We ran vdW-DF2 on rock salt cesium chloride and found that its volume is 41.7 Å³ per atom. Experiment gives it a volume of 43.24 Å³/atom (diffraction).

When orthorhombic CdAg2GeS2Se2 (Fmm2) is calculated with DFT-r2SCAN, the volume is 24.7 Å³ per atom.

We ran GAM on RuCo2NiGe2 (P3m1) (remark: doubtful) and found that its volume is 12.0 Å³ per atom.

We ran PET-OMat-S (machine-learned potential) on monoclinic barium azide (P2_1/m) and found that its volume is 17.0 Å³ per atom.

When orthorhombic NiZrAs (Cmcm) (-0.8% isotropic strain within the (001) plane) is calculated with r2SCAN+D3(BJ), the volume is 16.5 Å³ per atom.

When tetragonal TiCo2Ce2GeH2 (P4mm) is calculated with SevenNet-l3i5 (machine-learned potential), the volume is 15.0 Å³ per atom.

We ran DFT-PBEsol on Ni5In2 (Cccm) (+3% biaxial strain in the (001) plane) and found that its volume is 13.6 Å³ per atom.

We ran DFT-r2SCAN on ScAlTa2O8 (I-4) and found that its volume is 10.2 Å³ per atom.

We ran DFT-PBEsol on monoclinic Co5MoTaW (Cm) and found that its volume is 12.1 Å³ per atom.

We ran DFT-PBEsol on monoclinic Sn3Si3N8 (C2) and found that its volume is 12.1 Å³ per atom.

We ran DFT-PBEsol on tetragonal ZnBa3P2O (P4/mmm) and found that its volume is 30.2 Å³ per atom.

When Mg2RhAl (P63/mmc) is calculated with PET-OMat-S (machine-learned potential), the volume is 17.8 Å³ per atom.

We ran DFT-PBEsol on YCuTe2 (P-3m1) and found that its volume is 24.6 Å³ per atom.

We ran optPBE-vdW on monoclinic SnCdAg2Se2Te2 (C2) and found that its volume is 32.2 Å³ per atom.

We ran MACE-MPA-0 (machine-learned potential) on tetragonal IrCo7Ti8 (I4/mmm) (under 8 GPa) and found that its volume is 13.0 Å³ per atom.

When orthorhombic Sc2Se2Te (Immm) (-1% isotropic strain within the (001) plane) is calculated with PET-OMat-S (machine-learned potential), the volume is 26.9 Å³ per atom.

When trigonal SnZrHfTe6 (P3m1) (+0.8% isotropic strain within the (11-20) plane) is calculated with r2SCAN+rVV10, the volume is 32.2 Å³ per atom.

When triclinic Cd4ZnS4Se (P1) is calculated with DFT-HSE06, the volume is 24.9 Å³ per atom.

When cubic SnIrMnHf (F-43m) is calculated with PBE0, the volume is 16.0 Å³ per atom.

We ran rev-vdW-DF2 on monoclinic Ti2ZrSeS5 (Cm) and found that its volume is 20.5 Å³ per atom.

When monoclinic Sc6AsP2Sb3 (C2/m) (-1% isotropic strain within the (010) plane) is calculated with DFT-PBEsol, the volume is 21.1 Å³ per atom.

When tetragonal InYOS2 (P4/nmm) is calculated with DFT-PBEsol, the volume is 18.8 Å³ per atom.

When tetragonal AlNi2 (I4/mmm) is calculated with DFT-HSE06, the volume is 11.3 Å³ per atom.

We ran CHGNet 0.3.0+D3(BJ) (machine-learned potential) on triclinic C3H3N3S3 (P-1) (under 2 GPa) (remark: doubtful: it relaxed to a cell whose proportions differ from the given one's by over 8%) and found that its volume is 10.9 Å³ per atom. When C3H3N3S3 (P-1) at ambient pressure is measured, the volume is 13.54 Å³/atom (173 K, diffraction).

When trigonal Al6Cu3Ru (P3m1) is calculated with DFT-r2SCAN, the volume is 14.8 Å³ per atom.

When orthorhombic PdV2 (Fmmm) is calculated with PET-OMAD-S (machine-learned potential), the volume is 13.4 Å³ per atom.

When trigonal Fe5NiRh4 (P3m1) is calculated with PET-OMat-S (machine-learned potential), the volume is 12.4 Å³ per atom.

We ran DFT-HSE06 on monoclinic Co7Na4O16 (P2_1) and found that its volume is 10.8 Å³ per atom.

When SbF3 (Ama2) is calculated with PBEsol+D3(BJ), the volume is 14.8 Å³ per atom. Measurements on it find a volume of 16.76 Å³/atom (diffraction).

We ran DFT-r2SCAN on orthorhombic GaB2As2Sb (Imm2) (+1% isotropic strain within the (100) plane) and found that its volume is 18.1 Å³ per atom.

We ran r2SCAN+D3(BJ) on orthorhombic TeO2Cl2 (Fdd2) and found that its volume is 24.1 Å³ per atom.

When tetragonal AgCuNi8 (P4/m) is calculated with MACE-MPA-0 (machine-learned potential), the volume is 11.7 Å³ per atom.